crystal	space group	case	method	remark	ω_max(Γ) [1/cm]	measured
B2 GaCo	Pm-3m	-0.8% uniaxial strain along [111]	PET-MAD-S 1.6 (machine-learned potential)	without LO-TO splitting	255	-
Mo3S4Se2	-	two-dimensional crystal, +0.5% biaxial strain in its plane	LDA	without LO-TO splitting	455	-
Ge2SSe	-	two-dimensional crystal, +1% uniaxial strain in its plane, at right angles to a shortest lattice vector	PBEsol	without LO-TO splitting	309	-
Hf2TiKO6	Fm-3m	-	PBE	without LO-TO splitting	869	-
hcp In	-	-	vdW-DF	without LO-TO splitting	93	-
NbP	P-6m2	-	PET-OMAD-S (machine-learned potential)	without LO-TO splitting	363	NbP (non-centrosymmetric body-centred tetragonal (NbAs type), I41md): highest zone-centre phonon = 389.2 cm⁻¹ (single crystal, 300 K, polarized micro-Raman)
ScIn5N6	Pmm2	on the lattice of In5AlN6	MACE-MPA-0 (machine-learned potential)	without LO-TO splitting	625	-
CoCl2	-	two-dimensional crystal	PBE	without LO-TO splitting	244	-
InTe	I4/mcm	-	MACE-MPA-0 (machine-learned potential)	without LO-TO splitting	179	-
ZrN	P6_3/mmc	-1% uniaxial strain along [0001]	SevenNet-0 (machine-learned potential)	without LO-TO splitting	385	-
FeZr2	I4/mcm	+1.5% uniaxial strain along [100]	LDA	without LO-TO splitting	263	-
Ag4S3	R-3m	-	PET-OMat-S (machine-learned potential)	without LO-TO splitting	183	-